| Compound | Symmetry | Case | Theory | Remark | Result | experimental value |
|---|---|---|---|---|---|---|
| Cd2HgZnS4 | Pmm2 | neutral mercury on the zinc site, 32-atom cell | DFT (PBEsol) | - | calculated largest Eg near the Fermi energy 0.592 eV; calculated energy separation between the highest filled and lowest empty states 0.592 eV | - |
| Cd5HgSe3Te3 | P3m1 | iodine dopant on a selenium site (site 1 of 3), 1 in 9 | HSE06 hybrid DFT | - | calculated largest Eg near the Fermi energy 0.433 eV; calculated energy separation between the highest filled and lowest empty states 0.000 eV | - |
| ferroelectric LiTaO3 | - | copper dopant on a lithium site, 1 in 14 | HSE06 hybrid DFT | - | calculated largest Eg near the Fermi energy 3.281 eV; calculated energy separation between the highest filled and lowest empty states 3.281 eV | undoped LiTaO3 (R3c): band gap 4.7 eV |
| Na3GaI4 | I4/mmm | neutral Na-on-Ga antisite, 32-atom cell | BEEF-vdW | - | calculated largest Eg near the Fermi energy 2.377 eV; calculated energy separation between the highest filled and lowest empty states 2.377 eV | - |
| NaCa2AgBr6 | R3 | Lu substituting for Ca (site 1 of 2), 1 in 6 | HSE06 hybrid DFT | - | calculated largest Eg near the Fermi energy 3.488 eV; calculated energy separation between the highest filled and lowest empty states 0.574 eV; total spin moment ms of the cell 1 μ_B; highest spin moment of any atom 0.303 μ_B | - |
| Cs2LiMnH6 | P-3 | neutral manganese self-interstitial, 30-atom cell | r²SCANh | - | calculated largest Eg near the Fermi energy 1.716 eV; calculated energy separation between the highest filled and lowest empty states 1.716 eV; total spin moment ms of the cell 9 μ_B; highest spin moment of any atom 4.065 μ_B | - |
| pinchite (Hg5O4Cl2) | - | - | evGW0@r²SCAN | - | calculated largest Eg near the Fermi energy 1.619 eV; calculated energy separation between the highest filled and lowest empty states 1.619 eV | - |
| Ag2HPO4 | P3112 | Cd substituting for Ag (5-fold site), 1 in 6 | r²SCAN+rVV10 | - | calculated largest Eg near the Fermi energy 1.179 eV; calculated energy separation between the highest filled and lowest empty states 0.000 eV | - |
| AgInS2 | R3m | - | HSE06 hybrid DFT | - | calculated largest Eg near the Fermi energy 1.551 eV; calculated energy separation between the highest filled and lowest empty states 1.551 eV | AgInS2 (phase not stated): band gap 1.9 eV (300 K, thermal gap) |
| ZnAl2Te4 | P-42m | - | HSE06 hybrid DFT | - | calculated largest Eg near the Fermi energy 2.323 eV; calculated energy separation between the highest filled and lowest empty states 2.323 eV | - |
| HfGeO4 | I41/a | arsenic dopant on a germanium site, 25% As | r²SCAN+rVV10 | - | calculated largest Eg near the Fermi energy 2.323 eV; calculated energy separation between the highest filled and lowest empty states 0.889 eV | - |
| Bi2Ge3O9 | P63/m | Si substituting for Ge, 1 in 6 | WC | - | calculated largest Eg near the Fermi energy 3.135 eV; calculated energy separation between the highest filled and lowest empty states 3.135 eV | - |
| MgZn3S2Se2 | P3m1 | neutral Zn interstitial, 64-atom cell | r²SCAN+D3(BJ)-ATM | - | calculated largest Eg near the Fermi energy 0.692 eV; calculated energy separation between the highest filled and lowest empty states 0.247 eV | - |
| Ba4As2ClI | P2/m | - | GAM | - | calculated largest Eg near the Fermi energy 1.143 eV; calculated energy separation between the highest filled and lowest empty states 1.143 eV | - |
| double perovskite Ba2MoNiO6 | - | neutral nickel on the molybdenum site, 40-atom cell | r²SCAN+rVV10 | not the ground state | calculated largest Eg near the Fermi energy 0.590 eV; calculated energy separation between the highest filled and lowest empty states 0.000 eV | - |
| Sn5S6Se4 | P-3m1 | - | HSE06+D3(BJ) | - | calculated largest Eg near the Fermi energy 1.181 eV; calculated energy separation between the highest filled and lowest empty states 1.181 eV | SnS1.2Se0.8 (alloy, P-3m1): band gap 1.71 eV (300 K, piezoreflectance) |
| Li4Mg2SiGe | Cmm2 | - | HSE06 hybrid DFT | - | calculated largest Eg near the Fermi energy 0.392 eV; calculated energy separation between the highest filled and lowest empty states 0.392 eV | - |
| CsRbBrI | P4/mmm | sulfur dopant on a bromine site, 1 in 8 | HSE06 hybrid DFT | - | calculated largest Eg near the Fermi energy 2.326 eV; calculated energy separation between the highest filled and lowest empty states 1.956 eV; total spin moment ms of the cell 1 μ_B; highest spin moment of any atom 0.860 μ_B | - |
| Cd7ZnS7Te | R3m | neutral S vacancy (site 6 of 7), 48-atom cell | HSE06 hybrid DFT | - | calculated largest Eg near the Fermi energy 0.492 eV; calculated energy separation between the highest filled and lowest empty states 0.492 eV | - |
| AgInHfS4 | Imma | Cd substituting for In, 1 in 4 | DFT (PBEsol) | - | calculated largest Eg near the Fermi energy 0.623 eV; calculated energy separation between the highest filled and lowest empty states 0.000 eV | - |
| Al8As7Sb | Cm | - | DSH | - | calculated largest Eg near the Fermi energy 1.732 eV; calculated energy separation between the highest filled and lowest empty states 1.732 eV | - |
| Rb2KTeH | P4/mmm | neutral K interstitial, 40-atom cell | MS2 | - | calculated largest Eg near the Fermi energy 2.836 eV; calculated energy separation between the highest filled and lowest empty states 0.000 eV | - |
| CaPdO3 | Cmcm | - | optB86b-vdW | - | calculated largest Eg near the Fermi energy 0.722 eV; calculated energy separation between the highest filled and lowest empty states 0.722 eV | - |
| CaCoF5 | C2/c | - | LDA+U | not the ground state | calculated largest Eg near the Fermi energy 1.714 eV; calculated energy separation between the highest filled and lowest empty states 1.714 eV | - |
| cotunnite-type CaF2 | - | barium dopant on a calcium site, 6.25% Ba | HSE06 hybrid DFT | - | calculated largest Eg near the Fermi energy 9.585 eV; calculated energy separation between the highest filled and lowest empty states 9.585 eV | undoped CaF2 (Fm-3m): band gap 11.8 eV |
| tetragonal BaMoO4 | - | nickel dopant on a molybdenum site, 1 in 4 | DSH | - | calculated largest Eg near the Fermi energy 4.452 eV; calculated energy separation between the highest filled and lowest empty states 4.452 eV; total spin moment ms of the cell 4 μ_B; highest spin moment of any atom 0.794 μ_B | undoped BaMoO4 (I41/a): band gap 4.43 eV (Urbach fit of absorption edge) |
| SrScCuSeTe2 | Cmcm | neutral copper on the selenium site, 36-atom cell | DFT (PBEsol) | - | calculated largest Eg near the Fermi energy 0.478 eV; calculated energy separation between the highest filled and lowest empty states 0.000 eV | - |
| Y2Sc3In3N8 | Cmm2 | - | DD-PBE0 | - | calculated largest Eg near the Fermi energy 2.189 eV; calculated energy separation between the highest filled and lowest empty states 2.189 eV | - |
| wurtzstannite Cu2ZnSnS4 | - | tellurium dopant on a sulfur site (site 1 of 3), 1 in 16 | HISS | doubtful | calculated largest Eg near the Fermi energy 1.502 eV | - |
| rhombohedral Bi2Te3 | R-3m | S substituting for Te (3-fold site), 1 in 21 | r²SCAN+D3(BJ) | doubtful: the k-mesh, or the interpolation on it, may be too coarse | calculated largest Eg near the Fermi energy 0.792 eV; calculated energy separation between the highest filled and lowest empty states 0.792 eV | undoped Bi2Te3 (tetradymite-type, R-3m): band gap 0.13 eV (300 K) |
| W2MoSe2Te4 | P-6m2 | - | HISS | - | calculated largest Eg near the Fermi energy 0.232 eV; calculated energy separation between the highest filled and lowest empty states 0.232 eV | - |
| Sr2SnO4 | Cmce | lead dopant on a strontium site, 1 in 8 | r²SCAN+SOC | - | calculated largest Eg near the Fermi energy 3.383 eV; calculated energy separation between the highest filled and lowest empty states 3.383 eV | undoped Sr2SnO4 (Cmce): optical gap 4.6 eV (roughly, at an unstated temperature, by optical absorption) |